orthorhombic lutetium tungstate, compare: mixture | RPBE | V_0 (RPBE): 21.47 Å^3/atom | energy of formation E_f at the RPBE level: -2.610 eV per atom
rhombohedral ordered Hf0.5Ti0.5C (R-3m), compare: mixture | RPBE | V_0 (RPBE): 11.61 Å^3/atom | energy of formation E_f at the RPBE level: -0.782 eV per atom
orthorhombic GaV4C2 (Cmcm), compare: mixture | RPBE | V_0 (RPBE): 11.59 Å^3/atom | energy of formation E_f at the RPBE level: -0.421 eV per atom | maximum local magnetic moment (RPBE): 0.00 Bohr magnetons
orthorhombic CoGe2 (cobalt digermanide) (Cmce), compare: mixture | RPBE | V_0 (RPBE): 14.99 Å^3/atom | energy of formation E_f at the RPBE level: -0.098 eV per atom
tetragonal Ga2Cu9Ca (I41/amd), compare: mixture | RPBE | V_0 (RPBE): 14.86 Å^3/atom | energy of formation E_f at the RPBE level: -0.122 eV per atom
rhombohedral Al2V5C3 (R-3m), compare: mixture | RPBE | V_0 (RPBE): 11.63 Å^3/atom | energy of formation E_f at the RPBE level: -0.504 eV per atom
YIn(AsO4)2 (I-4m2), compare: mixture | RPBE | V_0 (RPBE): 13.58 Å^3/atom | energy of formation E_f at the RPBE level: -1.681 eV per atom
tetragonal TaZrN (P4/nmm), compare: mixture | RPBE | V_0 (RPBE): 14.84 Å^3/atom | energy of formation E_f at the RPBE level: -1.012 eV per atom
monoclinic Sn3Ag7 (P21/m), compare: elements | RPBE | V_0 (RPBE): 20.85 Å^3/atom | energy of formation E_f at the RPBE level: 0.013 eV per atom
hexagonal Ag5Sr (P6/mmm), compare: elements | RPBE | V_0 (RPBE): 23.43 Å^3/atom | energy of formation E_f at the RPBE level: -0.200 eV per atom [measured: volume = 21.29 Å³/atom (diffraction)]
stannite HgCu2GeTe4, compare: mixture | RPBE | V_0 (RPBE): 30.85 Å^3/atom | energy of formation E_f at the RPBE level: -0.096 eV per atom
tetragonal RhGa3Hg8Cu4S16 (I-4), compare: elements | RPBE | V_0 (RPBE): 23.58 Å^3/atom | energy of formation E_f at the RPBE level: -0.185 eV per atom | maximum local magnetic moment (RPBE): 0.00 Bohr magnetons
Mg3PdCu (Cmcm), compare: mixture | RPBE | V_0 (RPBE): 17.92 Å^3/atom | energy of formation E_f at the RPBE level: -0.339 eV per atom
monoclinic Cd2Ge2SbP3 (C2), compare: mixture | RPBE | V_0 (RPBE): 26.06 Å^3/atom | energy of formation E_f at the RPBE level: -0.062 eV per atom
TiV6W5 (Immm), compare: elements | RPBE | V_0 (RPBE): 14.97 Å^3/atom | energy of formation E_f at the RPBE level: -0.046 eV per atom | maximum local magnetic moment (RPBE): 0.00 Bohr magnetons
SrNi5As3 (Cmcm), compare: elements | RPBE | V_0 (RPBE): 15.79 Å^3/atom | energy of formation E_f at the RPBE level: -0.463 eV per atom